## ordered Al0.5Ga0.5As (100) in P-4m2, thickness t = 6.1 Å
HSE06@PBE results
computed minimum direct energy gap: 1.351 eV

## beta-Si3N4 in P63/m, (0001) surface, 7.3 Å film
HSE06 results
computed minimum direct energy gap: 3.215 eV
experiment: bulk Si3N4 (γ, spinel, Fd-3m): band gap = 5.05 eV

## GaB3N3As in Cm, two-dimensional crystal, 1 layer thick
LDA results
computed minimum direct energy gap: 0.681 eV

## wurtzite CdS in P63mc
PBE0@PBE results
computed minimum direct energy gap: 2.691 eV
experiment: band gap = 2.45 eV (wurtzite, direct)

## CuPt-type In0.5Al0.5P (11-20), thickness t = 4.0 Å
GGA-PBE results
computed minimum direct energy gap: 2.210 eV
experiment: In0.5Al0.5P (alloy, F-43m): smallest direct gap = 2.61 eV (film, 6e+17 carriers per cm³, p-type cladding layer in laser structure, photoreflectance)

## ordered Al0.5Ga0.5N (11-20) in P3m1, thickness t = 4.7 Å
GGA-PBEsol results
computed minimum direct energy gap: 1.615 eV

## MgCdZn3Se5 in Imm2, (100) surface, 8.2 Å film
HSEsol results
computed minimum direct energy gap: 2.696 eV

## Bi3SbTe6 in Pm, sheet, 1 layer
HSE06@PBE results
computed minimum direct energy gap: 1.563 eV

## GaAlO3 (0001) in R-3, thickness t = 8.8 Å
LDA results
computed minimum direct energy gap: 3.653 eV
experiment: GaAlO3 (alloy, R-3c): band gap = 6.45 eV (film, XPS energy-loss onset)

## Cd2SnO4 in Pbam, (010) surface, 9.9 Å film
GGA-PBEsol results
computed minimum direct energy gap: 0.680 eV

## ordered W0.5Mo0.5Se2 in C2/m, two-dimensional crystal, 3 monolayers
PBE+D3(BJ) results
computed minimum direct energy gap: 1.217 eV
experiment: bulk W0.5Mo0.5Se2 (alloy, P63/mmc): smallest direct gap = 1.6 eV (80 K, reflectance)

## WSSe in R3m
HSE06@PBE results
computed minimum direct energy gap: 2.338 eV
experiment: WSSe (alloy, P63/mmc): optical gap = 1.77 eV (1 layer, micro-photoluminescence peak)